| crystal | space group | system | theory | remark | V/N [A^3/atom] | experiment |
|---|---|---|---|---|---|---|
| NiPd | Pm-3m | - | r2SCAN | - | 13.0 | - |
| MoNbTi$_2$O$_8$ | C2/m | - | r2SCAN+rVV10 | doubtful | 11.1 | - |
| In$_3$P$_2$As | Imm2 | - | GFN1-xTB (tight binding) | - | 27.0 | - |
| Cu$_2$InScO$_4$ | P-3m1 | - | PBE | - | 13.6 | - |
| SrBrI | P3m1 | - | rev-vdW-DF2 | - | 40.6 | - |
| VO$_2$ | Pnma | - | PBE | - | 16.1 | VO2 (P21/c): volume 9.79 Å³/atom (diffraction) |
| rock-salt GeSe | Fm-3m | P = 3 GPa | PBEsol | - | 20.6 | GeSe (Pnma) at ambient pressure: volume 22.91 Å³/atom (diffraction) |
| MgO | Fm-3m | [111] axis strained uniaxially by +2% | PET-MAD-S 1.6 (machine-learned potential) | - | 9.4 | unstrained MgO (Fm-3m): volume 9.34 Å³/atom (diffraction) |
| SnS$_2$ | P4$_2$/mnm | - | PET-OMat-S (machine-learned potential) | - | 24.4 | - |
| ordered CuGa$_{0.5}$Al$_{0.5}$Se$_2$ | I-4 | [100] axis strained uniaxially by +1.5% | PET-OMAD-S (machine-learned potential) | - | 21.5 | - |
| Ti$_4$Al$_2$CN | P-3m1 | - | MACE-MPA-0 (machine-learned potential) | - | 13.5 | - |
| ordered HfGe$_{0.5}$Si$_{0.5}$O$_4$ | I-4 | +2% (100) biaxial strain | PBE | - | 10.5 | - |
| TiWAs$_2$ | Imm2 | +1% (010) biaxial strain | PET-OMat-S (machine-learned potential) | - | 16.8 | - |
| Si$_4$C$_3$Ge | P3m1 | - | rev-vdW-DF2 | - | 13.4 | - |
| Al$_3$As$_2$Sb | P3m1 | - | PBEsol | - | 25.0 | - |
| HfMoPb2S4 | P-6m2 | +1.5% uniaxial strain along [1-100] | rev-vdW-DF2 | - | 22.7 | - |
| WRuGeSi$_3$ | P4mm | - | SevenNet-l3i5 (machine-learned potential) | - | 13.9 | - |
| ordered Cd$_{0.5}$Hg$_{0.5}$Br$_2$ | P-4m2 | -0.75% (001) biaxial strain | PBE+D3(BJ) | - | 33.0 | - |
| HfVSe$_4$ | Pc | +0.75% (001) biaxial strain | SevenNet-l3i5 (machine-learned potential) | - | 22.4 | - |
| PbFCl | F-43m | - | LDA | - | 21.8 | PbFCl (P4/nmm): volume 20.32 Å³/atom (diffraction) |
| Heusler TiCo$_2$Sn | Fm-3m | - | PET-OMat-S (machine-learned potential) | - | 14.1 | volume 13.96 Å³/atom (diffraction) |
| ordered Ga$_{0.25}$Al$_{0.75}$N | R-3m | - | PBE | - | 8.8 | - |
| CsCl-type CoAl | - | - | r2SCAN | - | 11.2 | - |
| GeSi$_2$C$_2$ | R3m | P = 1.5 GPa | GFN1-xTB (tight binding) | doubtful: it relaxed to a cell whose proportions differ from the given one's by over 8% | 13.7 | - |